First-principles data

Measurements on Ge2SeS (alloy, Pnma) find a smallest direct gap of 1.38 eV (polarised absorption and photoreflectance) and a band gap of 1.28 eV (optical absorption). According to DFT-HSE06, Ge2SeS in R3m has a calculated smallest valence-to-conduction band separation at the same k-point of 0.67 eV and a calculated electronic band gap E_g with SOC included of 0.67 eV.
Experiment gives TiSi (Pnma) a band gap of 0 eV (metallic, no gap). At the DFT-r2SCAN level, FeB-type titanium monosilicide in Pnma, No. 62 (no spin) shows a calculated band gap of 0.00 eV.
According to DFT-r2SCAN, the (0 1 1) facet of Al2CaSe2S2 in Cccm, No. 66 has an ionization potential (IP) of 6.75 eV.
At the DFT-r2SCAN level, ZnSn(BO3)2 in R-3 shows a ΔH_f of -2.20 eV atom⁻¹.
According to derived from r²SCAN and from the RPA on formation and cohesion (on r²SCAN's orbitals), C40 tantalum disilicide in P6422, No. 181 has an unsigned error in the DFT E_form relative to RPA of 0.02 eV atom⁻¹.
At the RPBE against the same mixture relaxed again level, La3Ge2Si2 in C2/m, No. 12 (compare: mixture) shows a RPBE reaction energy for formation from the competing phases of 2 meV per atom.
According to DFT-r2SCAN, GdLa2O3 in Immm, No. 71 has a ΔH_f of -3.02 eV atom⁻¹.
According to DFT-r2SCAN, the (100) surface of ZrW2 in Fd-3m has a surface formation energy of 3.34 J/m^2.
At the DFT-r2SCAN level, GaZn3La in I4mm, No. 107 shows a magnetization M of 0.00 μB/atom.
According to DFT-r2SCAN, the (3 0 1) facet of Nb3B2 in P4/mbm, No. 127 has a surface formation energy of 3.22 J/m^2.
According to DFT-r2SCAN, the (6 0 1) facet of Zr4MgO9 in C2/m, No. 12 (remark: may be polar) has a surface formation energy of 1.38 J/m^2.
According to DFT-r2SCAN, the (11-21) facet of Ni5Sc in P6/mmm, No. 191 has a workfunction of 4.44 eV.
According to r²SCAN+rVV10, the (1 1 1) facet of SnIn2Y in P4/mmm, No. 123 has a surface formation energy of 0.73 J/m^2.
At the DFT-r2SCAN level, Ni2NbSe3 in P21/m, No. 11 shows a shear modulus μ of 17 GPa and a Young's modulus E of 42 GPa.
According to DFT-PBEsol, the (310) surface of Ti2NbSi in P42/n has a surface formation energy of 2.40 J/m^2.
At the r²SCAN+rVV10 level, the (10-14) facet of Ca2NI in R-3m, No. 166 shows a surface formation energy of 0.47 J/m^2.
At the PBEsol+DMFT at 600 K level, Ca3Mn3N5 in P-1 shows a magnetic-ion share of the DMFT DOS at the gap edge where that share is smaller (0 if gapless or if a wide band sets the gap) of 0.00 % and an average long-lived magnetic moment of the Mn atoms from DMFT of 3.00 μB.
At the DFT-r2SCAN level, Cu4HfMg in F-43m, No. 216 shows a volume per atom of 14.0 Å^3/atom.
According to r²SCAN+DMFT at 600 K with a fixed double counting, AlNi6Si in P4/mmm, No. 123 has a magnetic-ion share of the DMFT DOS at the gap edge where that share is smaller (0 if gapless or if a wide band sets the gap) of 0.00 %.
According to DFT-r2SCAN, Ti3MnSe6 in R-3, No. 148 has a volume per atom of 21.1 Å^3/atom.
At the r²SCAN+rVV10 level, ZrSeS in P21/m, No. 11 shows a shear modulus μ of 24 GPa and a Young's modulus E of 58 GPa.
At the G0W0 from HSE06 level, Pb2K2O3 in I213, No. 199 shows a lowest direct HSE06+G0W0 bandgap of 3.25 eV and a difference between the lowest direct and fundamental band gaps (E_dir − E_g) from G₀W₀ on top of HSE06 of 0.11 eV.
According to r²SCANh, Co2KSe3 in P21/m, No. 11 has a site magnetic moment (max.) of 2.33 μB, a J_s of 0.00 T and an E(lowest non-FM order) − E(FM) of -70 meV per magnetic atom.
At the DFT-r2SCAN level, the (10-11) facet of SnAuNi in P63/mmc, No. 194 (no spin) (remark: perhaps lowered by a distortion) shows a surface formation energy of 0.01 J/m^2.
At the DFT-r2SCAN level, CuYBaS3 in Cmcm, No. 63 shows a calculated band gap of 1.41 eV.
According to DFT-r2SCAN, the (0001) surface of Li3Mg5GeSb3 in R3m has a surface formation energy of 0.48 J/m^2.
At the DFT-r2SCAN level, the (0 0 1) facet of monoclinic yttrium oxyhydroxide shows a surface formation energy of 0.42 J/m^2.
At the r²SCAN+U level, orthorhombic gadolinium chromite shows a ΔH_f of -3.17 eV atom⁻¹.
According to DFT-r2SCAN, Sr3GaN3 in P63/m has a ΔH_f of -0.80 eV atom⁻¹.
When Al4CO4 (Cmc21) is measured, the formation enthalpy is -2303 kJ/mol, or -2.652 eV/atom (powder, 298.15 K, vapour pressure measurements). At the DFT-r2SCAN level, aluminum tetraoxycarbide in Cmc21, No. 36 shows a ΔH_f of -2.51 eV atom⁻¹.
According to r²SCAN+rVV10, SnZnAg2Se2S2 in C2, No. 5 has a ΔH_f of -0.45 eV atom⁻¹.
According to DFT-r2SCAN, the (2 1 1) facet of Pa3Ge in Pm-3m, No. 221 has a surface formation energy of 1.68 J/m^2.